Calculations on Ga substituting for Ni (next to 8 Fe and 4 Pt) in Fe4CoPtNi2 (P4/mmm) (1 in 8) with GGA-PBEsol yield a lattice constant a of 3.587 Å, a lattice constant c of 7.177 Å, a mean distance from the doped site to its 12 nearest neighbours of 2.612 Å and a change in volume per atom of 0.850 %.
With DFT-LDA, we obtain for Br3Cl3Cr2 (R3) (remark: doubtful: it includes the strain energy of another functional's geometry) a formation energy of -1.19 eV/atom.
Calculations on O4TaY (P2_1/c) with GGA-PBE yield a formation energy of -3.27 eV/atom. In experiments on O4TaY (M' monoclinic, P2/c), the formation enthalpy is -2067 kJ/mol (powder, 298 K, oxide melt solution calorimetry with literature oxide enthalpies).
With GGA-PBEsol, we obtain for the (110) surface of fcc Ir (Fm-3m) (12.2 Å film) a work function of 5.11 eV. Experiment gives the (110) surface of Ir (Fm-3m) a work function of 5.42 eV (single crystal, (110) face, recommended value from a review of measurements).
Calculations on a B dopant on a C site (B_{C}) in C2TiW (R-3m) (substitution level 1/26) with DFT-LDA yield a density of states within about 0.4 eV of the Fermi level of 0.327 states/eV per atom.
Calculations on a neutral Co-on-Si antisite defect (Co_{Si}) (4-fold site) in CoNiSi4 (R-3m) (24 atoms per supercell) with GGA-PBEsol yield a mean outward shift of the defect site's first shell of neighbours of 0.040 Å and a largest shift of a host atom of 0.062 Å.
With DFT-LDA, we obtain for FeMnNi2(100) surface (I-4m2) (7.0 Å thick) (remark: not the ground state; doubtful) a density of states within about 0.2 eV of the Fermi level of 1.336 states/eV per atom, a spin polarisation near the Fermi level of -39.39 % and a largest spin moment on one atom of 3.391 μB.
With GGA-PBE, we obtain for ClMg6S5Se6Zn6 (P3m1) (intermediate defect pair) a lattice constant a of 8.211 Å, a lattice constant c of 19.91 Å and a shortest distance between the two Cl atoms of 5.717 Å.